| Crystal | Symmetry | System | Functional | Remark | Result | measured |
|---|---|---|---|---|---|---|
| TiO<sub>2</sub> | P4<sub>2</sub>/nmc | under an applied pressure of 2 GPa | DFT-PBE | - | lowest zone-center optical phonon frequency (negative if imaginary) -76.29 cm-1 | - |
| Sb2S3 | C2/c | at 2 GPa | PBE+D3(BJ) | - | lattice parameter along the a axis 9.443 angstrom; unit cell dimension b 7.278 angstrom; c lattice constant 6.772 angstrom; D<sub>calc</sub> 5.074 g/cm3; mean nearest-neighbour (NN) spacing 2.516 angstrom; average distance from the S site to its 8 nearest neighbors 3.099 angstrom | Sb2S3 (Pnma) at ambient pressure: density = 4.64 g/cm³ (288 to 298 K) |
| coloradoite (HgTe) | - | under an applied pressure of 2 GPa | Stillinger-Weber (force field) | without LO-TO splitting | highest Γ-point phonon frequency 178 cm-1 | HgTe (zinc blende, F-43m): highest zone-centre phonon = 116 cm⁻¹ (film, 1.5 K, resonant Raman scattering) |
| InGa<sub>3</sub>Al<sub>2</sub>Sb<sub>6</sub> | P3m1 | - | MACE-MPA-0 (machine-learned potential) | - | bulk elastic modulus 48 GPa | - |
| GaAl5N6 | P31m | +2% biaxial strain in the (11-20) plane | SevenNet-l3i5 (machine-learned potential) | - | volume 11 Å^3/atom | - |
| NbSiC<sub>2</sub> | R3m | +6.75% [1-100]/[11-20] shear strain | DFT-PBE | - | mean density of states in a window of roughly ±0.2 eV centred on E<sub>F</sub> 0.471 states/eV per atom; mean Fermi speed 3.319 10⁵ m/s; elastic strain energy 22.02 meV atom⁻¹; stress in shear 8.391 GPa | - |
| GePtS2Se2 | P3m1 | +3% biaxial strain in the (0001) plane, other dimensions held | PBE+D3(BJ) | - | mean nearest-neighbour (NN) spacing 2.502 angstrom; smallest first-neighbour distance of germanium 2.514 angstrom; maximum first-shell Ge–neighbour separation r<sub>max</sub> 2.600 angstrom | - |
| EuAg<sub>5</sub> | P6/mmm | (0001) in-plane biaxial strain of +0.5% | DFT-PBE | - | largest single-site spin moment (m<sub>max</sub>) 6.611 μ_B; elastic strain energy 0.279 meV atom⁻¹; mean in-plane stress σ<sub>∥</sub> (positive = tensile) 0.476 GPa | - |